Calculated properties

tetragonal Cs4RbCuO2Te (P4/mmm), sheared by +2.25% between the [110] and [001] axes; HSE06; theoretical bandgap energy: 1.96 eV
tetragonal YAgZnAl2 (I4mm); SCAN; theoretical bandgap energy: 0.00 eV
epsilon-Ti2N, -1% (110) biaxial strain; LDA; theoretical bandgap energy: 0.00 eV
cubic HfCo3 (Pm-3m); LDA; theoretical bandgap energy: 0.00 eV
WO3 (Pbcm), -0.75% uniaxial strain along [100]; HISS+SOC; theoretical bandgap energy: 3.27 eV [lab value: unstrained WO3 (phase not stated): band gap 2.7 eV (indirect, approximate)]
Ag2InGaO4 (P-3m1); r2SCAN; theoretical bandgap energy: 0.85 eV
tetragonal B2NP (P-4m2), -1.5% (110) biaxial strain; GW (G0W0@r²SCAN); theoretical bandgap energy: 2.17 eV
Pb5C4Ge (I-4m2), +0.5% biaxial strain in the (001) plane; HSE06; theoretical bandgap energy: 0.00 eV
triclinic YO2 (P-1); HSE06; theoretical bandgap energy: 0.00 eV
monoclinic ordered YOI0.25Br0.75 (Cm); HSE06+D3(BJ); theoretical bandgap energy: 3.59 eV
Te (P3121), +1% uniaxial strain along [0001], other dimensions held; HSE06; theoretical bandgap energy: 0.94 eV [lab value: unstrained Te (P3221): band gap 0.33 eV]
rhombohedral Sn8Si7C (R3m); optPBE-vdW; theoretical bandgap energy: 0.00 eV
tetragonal perovskite KNbO3, [001] axis strained uniaxially by -1.5%; HSE06; theoretical bandgap energy: 2.93 eV
L21 TaCo2Al; HSE06; theoretical bandgap energy: 0.00 eV
monoclinic SiO2 (C2); PBE0; theoretical bandgap energy: 8.33 eV [lab value: SiO2 (phase not stated): band gap 9.0 eV (indirect)]
GaAlN2 (P4/nmm); HSE06; theoretical bandgap energy: 3.39 eV
orthorhombic ordered Sn0.5Si0.5O2 (Cmmm), (001) in-plane biaxial strain of -4.5%, no out-of-plane cell relaxation; QSGW; theoretical bandgap energy: 7.11 eV
LaRu2Ge2N (Fmmm); HISS+SOC; theoretical bandgap energy: 0.00 eV
elpasolite Cs2KInF6 (Fm-3m); DD-RSH-CAM; theoretical bandgap energy: 11.52 eV
tetragonal ZrSi4C5 (I-4), lattice parameters set to TiSi4C5 values; HSE06; theoretical bandgap energy: 2.62 eV
hexagonal SrAg5 (P6/mmm), lattice parameters set to SrMg5 values; r²SCAN+SOC; theoretical bandgap energy: 0.00 eV
tetragonal Ba3CuN2O (P4/mmm); HSE06 (remark: doubtful: a missing or small moment may come from starting with too little spin, or none); theoretical bandgap energy: 0.00 eV
monoclinic Sn3Ge3SeS3Te2 (Cm); HSE06; theoretical bandgap energy: 0.31 eV
TiCrC2 (R3m); r2SCAN; theoretical bandgap energy: 0.00 eV